hexagonal delafossite ScCuO₂, -0.75% [0001] uniaxial strain
functional: hybrid DFT (HSE06)
volume: 12.8 Å³/atom
lab value: unstrained ScCuO2 (P63/mmc): volume = 12.79 Å³/atom (300 K, diffraction)

ordered Zr₀.₅Ti₀.₅N (C2/m, No. 12), -4.5% [100] uniaxial strain
functional: DFT (r2SCAN)
volume: 10.7 Å³/atom

Sc6O6SeS2 (P-31m)
functional: DFT (PBEsol)
volume: 13.5 Å³/atom

Zr₃Co₂Cu (P4/mmm, No. 123)
functional: MACE-MPA-0 (machine-learned potential)
volume: 16.7 Å³/atom

ordered Sn₀.₁₈₇₅Ge₀.₇₅Si₀.₀₆₂₅ (R3m, No. 160)
functional: DFT (r2SCAN)
volume: 24.9 Å³/atom

B11 TiAu (P4/nmm), +1.6% uniaxial strain along [001]
functional: SCAN
volume: 16.6 Å³/atom
lab value: unstrained TiAu (Pm-3m): volume = 17.23 Å³/atom (diffraction)

Co₆NiTa₂Si₂ (P3m1, No. 156)
functional: r²SCAN+rVV10
volume: 11.8 Å³/atom

C₃Si₂ (Imma, No. 74)
functional: DFT (PBEsol)
volume: 9.6 Å³/atom

ordered LuW₀.₅Mo₀.₅ (P4mm, No. 99), -1% isotropic strain within the (100) plane
functional: DFT (PBEsol)
volume: 20.4 Å³/atom

VGe₂ (P6₂22, No. 180), -1% isotropic strain within the (0001) plane
functional: MACE-MPA-0 (machine-learned potential)
volume: 14.4 Å³/atom

InYTe₂ (Cccm, No. 66)
functional: DFT (r2SCAN)
volume: 31.4 Å³/atom

SrAg₃ (R3̄m, No. 166)
functional: DFT (r2SCAN)
volume: 25.1 Å³/atom